DFT results

According to r2SCAN, orthorhombic V11Ni (Immm, orthorhombic) has an atomic volume of 13 Å3/atom.

According to PBEsol, cubic Mn3Ge (Pm-3m, cubic) has an atomic volume of 12 Å3/atom.

At the GFN1-xTB (tight binding) level, orthorhombic ordered Ga0.625Al0.375P (Amm2, orthorhombic) shows an atomic volume of 22 Å3/atom.

Experimentally, C8H5ClN4 (P-1) has a volume of 11.48 Å³/atom (187 K, diffraction). At the rVV10 level, triclinic C8H5ClN4 (P-1, triclinic) (remark: doubtful: the cell isn't fully relaxed) shows an atomic volume of 11 Å3/atom.

At the PBEsol level, monoclinic CePd2Al3In5 (Cm, monoclinic) ((100) biaxial strain, ε = -1.5%) shows an atomic volume of 20 Å3/atom.

At the PBEsol level, Ti3MoC4 (I4/mmm) shows an atomic volume of 10 Å3/atom.

At the PET-OMat-S (machine-learned potential) level, orthorhombic Nb2CoAl3 (Cmmm, orthorhombic) shows an atomic volume of 15 Å3/atom.

At the r2SCAN level, tetragonal ordered Fe2Ga0.5Al2.5 (P4/mmm, tetragonal) (antiferromagnetic order between adjacent (110) planes) shows an atomic volume of 13 Å3/atom.

At the HSE06 level, orthorhombic W2MoCo3 (Pmm2, orthorhombic) (external pressure of 3 GPa) shows an atomic volume of 13 Å3/atom.

In the lab, ZrPtSi (Pnma) shows a volume of 16.17 Å³/atom (295 K, diffraction). According to r2SCAN, hexagonal ZrPtSi (P63mc, hexagonal) has an atomic volume of 17 Å3/atom.

In experiments on Cr2O3 (R-3c), the volume is 9.62 Å³/atom (diffraction). At the PBEsol level, orthorhombic Cr2O3 (chromium sesquioxide) (Immm, orthorhombic) (all spins aligned parallel) shows an atomic volume of 10 Å3/atom.

At the SCAN level, monoclinic LiSeAsS (Cm, monoclinic) ((100) biaxial strain, ε = -1%) shows an atomic volume of 20 Å3/atom.

At the r²SCAN+D3(BJ) level, monoclinic Cs4IrS4 (C2/m, monoclinic) (remark: not the ground state) shows an atomic volume of 35 Å3/atom.

According to MACE-MPA-0 (machine-learned potential), RhCu7 (P-6m2) (at 5 GPa) has an atomic volume of 13 Å3/atom.

At the PET-MAD-S 1.6 (machine-learned potential) level, cubic Cs3ScF6 (tricesium hexafluoroscandate) (Fm-3m, cubic) shows an atomic volume of 22 Å3/atom.

According to PBEsol, tetragonal Fe5GaIn2 (P4/mmm, tetragonal) (external pressure of 20 GPa) (remark: doubtful: it relaxed to a cell whose proportions differ from the given one's by over 8%) has an atomic volume of 12 Å3/atom.

According to PBEsol, monoclinic Na2TlInBr4 (P2/m, monoclinic) (ordered P2/m structure with 46% unlike-atom pairs) has an atomic volume of 30 Å3/atom.

At the r2SCAN level, PbCd2SnSe4 (Pmmm) shows an atomic volume of 26 Å3/atom.

According to PBEsol, tetragonal Mn4FeIr3 (I4/mmm, tetragonal) has an atomic volume of 13 Å3/atom.

Experimentally, unstrained CuFeS2 (I-42d) has a volume of 18.22 Å³/atom (diffraction). At the SevenNet-0 (machine-learned potential) level, CuFeS2 (I-4) (+1.5% uniaxial strain along [001]) shows an atomic volume of 18 Å3/atom.

According to r2SCAN, orthorhombic ordered PtGe0.5Sn0.5 (Fdd2, orthorhombic) has an atomic volume of 19 Å3/atom.

According to mBEEF, SrCrPO2 (P4/mmm) (at 4 GPa) has an atomic volume of 14 Å3/atom.

According to rev-vdW-DF2, cubic N (elemental nitrogen) (Pa-3, cubic) (remark: doubtful: two programs disagree under rev-vdW-DF2) has an atomic volume of 21 Å3/atom.

According to r2SCAN, trigonal Mn2Ru5Co (P3m1, trigonal) has an atomic volume of 13 Å3/atom.

According to PBEsol, cubic ordered V6CrSi0.5Ge0.5 (Fm-3, cubic) has an atomic volume of 13 Å3/atom.

According to PET-MAD-S 1.6 (machine-learned potential), tetragonal Zn2AuGaSe4 (I-42m, tetragonal) has an atomic volume of 24 Å3/atom.

At the PBEsol level, tetragonal ZrHf2Zn3 (P4/mmm, tetragonal) shows an atomic volume of 17 Å3/atom.

At the BEEF-vdW level, tetragonal CoCuIn (I4mm, tetragonal) (external pressure of 4 GPa) shows an atomic volume of 14 Å3/atom.

At the PET-OMAD-S (machine-learned potential) level, ZrNbPd2Si4 (Pm) shows an atomic volume of 15 Å3/atom.

At the BEEF-vdW level, tetragonal La6Sn3O2 (I4/mmm, tetragonal) ((001) biaxial strain, ε = +1.6%) shows an atomic volume of 30 Å3/atom.

At the rev-vdW-DF2 level, monoclinic Ta2GaCl6 (C2/m, monoclinic) ((001) biaxial strain, ε = -1.5%) shows an atomic volume of 23 Å3/atom.

At the PET-MAD-S 1.6+D3(BJ) (machine-learned potential) level, monoclinic C6H2F4O2 (P21/c, monoclinic) shows an atomic volume of 11 Å3/atom.